Simulation summary

Crystal; Space group; Case; measured; Theory; Remark; Calculated width of the largest electronic gap close to EF [eV]; Calculated gap between the highest occupied and lowest unoccupied levels [eV]
Mg3Zn4S7; Cm; neutral F interstitial, 42-atom cell; -; HSE; -; 3.749; 0.000
Cu2HfSe3; P2_1/m, no. 11; neutral Vac_{Se} defect (next to 3 Cu and 1 Hf), cell size N_atoms = 24; -; HSE06+D3(BJ); -; 1.177; 1.177
ordered W0.8Mo0.2S2; R3m, no. 160; -; -; HSE06+D3(BJ); -; 1.299; 1.299
Pb2TiSnO6; R3, no. 146; -; -; HSE; doubtful: it relaxed to a cell whose proportions differ from the given one's by over 8%; 3.759; 3.759
cesium lead bromide; R-3c, no. 167; Bi_{Pb} defect, 1 in every 6 substituted; -; HSE; -; 2.114; 0.000
KSnFBr2; P2_1/m, no. 11; -; -; RS-DDH; -; 4.546; 4.546
Pb7F12Br2; P-6, no. 174; Sn_{Pb} defect (4-fold site), 1 in every 14 substituted; -; HSE; -; 4.594; 4.594
zinc-blende ZnS; -; Ni_{Zn} defect, 1 in every 16 substituted; undoped ZnS (zincblende, F-43m): band gap 3.85 eV (19 K, measured value quoted from literature); r2SCAN+rVV10; doubtful: the run may have ended in a false, metastable or unconverged electronic or spin state; 1.655; 0.000